tetragonal BaTiO3 (P4mm) (+1.5% isotropic strain within the (001) plane) was studied in DFT-PBEsol (remark: without LO-TO splitting), where its top optical phonon equals 496 cm⁻¹. In the lab, unstrained BaTiO3 (P4mm) shows a highest zone-centre phonon of 515 cm⁻¹ (single crystal, Raman).